compound; symmetry; system; method; remark; result; observed
Cu7Si; #225; neutral Cu vacancy defect (Vac_{Cu}) (next to 10 Cu and 2 Si), 32-atom host supercell; PBEsol; -; density of states within about 0.4 eV of the Fermi level 0.290 states/eV per atom; -
Ta2Ni5; Ibam; (010) surface, 10.9 Å film; r2SCAN; -; work function 4.69 eV; -
Ba5SeS3Te; #8; -; r2SCAN; doubtful; hole mass (harmonic mean over directions) 0.592 m_e; -
scheelite SmVO4; -; -; HSE06; -; net magnetic moment 0.83 μB/atom; -
V4Fe5Ga; P4/mmm; -; r2SCAN; doubtful; volume 12.6 Å³/atom; -
Ca2IrSn8; #123; neutral Sn vacancy defect (Vac_{Sn}) (site 1 of 3), 33-atom host supercell; r2SCAN; -; "mean outward shift of the defect site's first shell of neighbours -0.062 Å; largest shift of a host atom 0.217 Å"; -
Y6GeTe3Se2; C2/m; -; PBEsol; -; bulk modulus 72 GPa; -
Ti3Ir; Fm-3m; -; r²SCAN+SOC; -; calculated band gap 0.00 eV; Ti3Ir (Pm-3n): band gap 0 eV (a metal, no gap)